DFT results

Within r2SCAN meta-GGA, Mg3CdZn4O8 [Pm] (+1.2% biaxial strain in the (001) plane) is found to have a longest Cd bond length in the first coordination shell of 2.242 angstrom and a relative change in the (001) interplanar spacing of -1.348 %.
Ba2ZrS4 [I4/mmm] (+0.5% biaxial strain in the (001) plane) was studied in PET-OMAD-S (machine-learned potential), where its average volume per atom equals 27 Å3/atom.
ordered Sn0.5Ge0.25Si0.25 [P3m1, no. 156] was studied in DFT (PBE) (remark: without LO-TO splitting), where its highest-frequency Γ mode without LO–TO splitting equals 323 cm-1.
A 2D sheet of Bi2SeTe2 was studied in r2SCAN meta-GGA (remark: doubtful), where its E_vac − E_CBM equals 4.9 eV.
NbSi4C5 [P3m1, no. 156] was studied in PET-OMat-S (machine-learned potential), where its Hill-averaged shear modulus G_H equals 106.8 GPa, its Young's modulus (Voigt–Reuss–Hill average) equals 271.6 GPa, its elastic stiffness coefficient c11 equals 401.1 GPa, its elastic stiffness coefficient c12 equals 90.33 GPa, its elastic stiffness coefficient c13 equals 87.19 GPa and its elastic stiffness coefficient c33 equals 447.9 GPa.
ordered Sc0.5In0.5N [P3m1, no. 156] (-3% biaxial strain in the (0001) plane) was studied in r2SCAN meta-GGA (remark: without LO-TO splitting), where its highest-frequency Γ mode without LO–TO splitting equals 601 cm-1.
Within DFT (PBEsol), Ni3PdGe4 [Pm, no. 6] is found to have a shortest center-to-vertex distance in the Ge coordination polyhedron of 2.300 angstrom and a longest Ge bond length in the first coordination shell of 2.812 angstrom.
NaLaSn2O6 [Fm-3m, no. 225] was studied in rSCAN, where its theoretical band gap equals 2.5 eV.
Within r2SCAN+rVV10, Sn2Ge2SSe3 [Pm, no. 6] is found to have a shortest center-to-vertex distance in the Sn coordination polyhedron of 2.603 angstrom and a longest Sn bond length in the first coordination shell of 2.756 angstrom.
palladium diphosphide (PdP2) [C2/c, no. 15] was studied in MACE-MPA-0 (machine-learned potential) (remark: without LO-TO splitting), where its highest-frequency Γ mode without LO–TO splitting equals 417 cm-1.
ZrO2 [P42/nmc] (-3% biaxial strain in the (001) plane) was studied in PET-MAD-S 1.6 (machine-learned potential), where its average volume per atom equals 11 Å3/atom. Experiment gives unstrained ZrO2 (P42/nmc) a volume of 11.16 Å³/atom (diffraction).
TiCo2Al2 [I4/mmm, no. 139] was studied in DFT (PBE), where its formation energy equals -0.3 eV per atom.
ScAlGa2N4 [R3m, no. 160] (+0.8% biaxial strain in the (0001) plane) was studied in DFT (PBE), where its average volume per atom equals 10 Å3/atom.
Within DFT (PBE), MnZnTe2 [R-3m] (+1.6% uniaxial strain along [0001]) is found to have a magnetic moment of 0.9 μ_B/atom.
Within PET-OMat-S+D3(BJ) (machine-learned potential), LiTaO3 [R-3c] (+4.5% biaxial strain in the (0001) plane, other dimensions held) is found to have a strain energy per atom of 41.56 meV per atom and an average in-plane stress (tensile positive) of 12.24 GPa.
CuPt-ordered In0.5Ga0.5As (+4.5% biaxial strain in the (0001) plane, other dimensions held) was studied in PBE+D3(BJ), where its strain energy per atom equals 41.95 meV per atom and its average in-plane stress (tensile positive) equals 5.219 GPa.
Within PBE+U, sarcopside Fe3P2O8 is found to have an average volume per atom of 12 Å3/atom. Experimentally, it has a volume of 11.48 Å³/atom (10 K, diffraction).
Within r2SCAN+D3(BJ), HfPtSe2Te2 [P2/m, no. 10] (at 4 GPa) is found to have a longest Se bond length in the first coordination shell of 2.644 angstrom and a ΔV/V of -10.32 %.
HfTa2NbC4 [Cmmm] (-1.5% uniaxial strain along [100]) was studied in DFT (PBE), where its average volume per atom equals 11 Å3/atom.
A sheet of MnFeTe2 (-1% uniaxial strain in its plane, at right angles to a shortest lattice vector) was studied in DFT (PBEsol), where its nearest-neighbor distance averaged over all atoms equals 2.543 angstrom, its vertical height h between the lowest and highest atoms equals 3.625 angstrom, its shortest center-to-vertex distance in the Fe coordination polyhedron equals 2.539 angstrom, its longest Fe bond length in the first coordination shell equals 2.555 angstrom and its in-plane lateral strain equals 0.890 %.
nickel bromide (NiBr2) [R-3m, no. 166] was studied in r2SCAN+rVV10, where its maximum site-projected spin moment equals 1.496 Bohr magnetons. Experiment gives it an ordered moment of 2 μB (for Ni).
schuetteite (Hg3SO6) [P3_121, no. 152] (-1.2% biaxial strain in the (0001) plane) was studied in HSE06@PBE, where its theoretical band gap equals 2.2 eV.
Within MACE-MPA-0 (machine-learned potential), Sn3Si5 [P-43m] (-1.2% uniaxial strain along [111]) is found to have a strain energy per atom of 0.978 meV per atom and a σ_uniaxial (tensile > 0) of -1.019 GPa.
MgCd2CuS4 [P3m1, no. 156] was studied in PET-OMat-S (machine-learned potential), where its average volume per atom equals 23 Å3/atom.
TiGeC2 [P3m1, no. 156] was studied in GW (G0W0 from PBE), where its theoretical lowest direct bandgap equals 1.974 eV.
ordered Cd0.5Hg0.5S [P-4m2, no. 115] was studied in DFT (PBEsol), where its length of lattice vector a equals 4.148 angstrom, its length of lattice vector c equals 5.841 angstrom, its ρ equals 6.230 g/cm^3 and its nearest-neighbor distance averaged over all atoms equals 2.532 angstrom.
Within PBE+D3(BJ), hexagonal lanthanum oxide (+2% uniaxial strain along [0001], other dimensions held) is found to have a m_e* of 1.53 m_e.
ordered Sc0.5Ga0.5N [P4/mmm, no. 123] was studied in PET-OMAD-S (machine-learned potential), where its lowest zone-center optical phonon frequency (negative if imaginary) equals 135.5 cm-1.
Ni6CuAl [P4/mmm] was studied in DFT (PBEsol), where its average volume per atom equals 11 Å3/atom.
Pd2NiGe2Si [P-4m2] (-3.6% biaxial strain in the (001) plane) was studied in DFT (PBEsol), where its length of lattice vector a equals 3.226 angstrom, its length of lattice vector c equals 8.075 angstrom, its ρ equals 8.792 g/cm^3, its nearest-neighbor distance averaged over all atoms equals 2.443 angstrom, its shortest center-to-vertex distance in the Ge coordination polyhedron equals 2.524 angstrom and its longest Ge bond length in the first coordination shell equals 2.885 angstrom.
beta′-MgAg (at 12 GPa) was studied in DFT (PBEsol), where its density of states within about 0.2 eV of the Fermi energy equals 0.257 states/eV per atom, its average Fermi velocity equals 13.01 10⁵ m/s, its orientationally averaged unscreened plasma frequency equals 8.874 eV and its ρ × λ (directional average) equals 8.547 10⁻¹⁶ Ω m².
Within HSE06@PBE, AlB3N4 [Pmm2, no. 25] is found to have a theoretical lowest direct bandgap of 4.382 eV.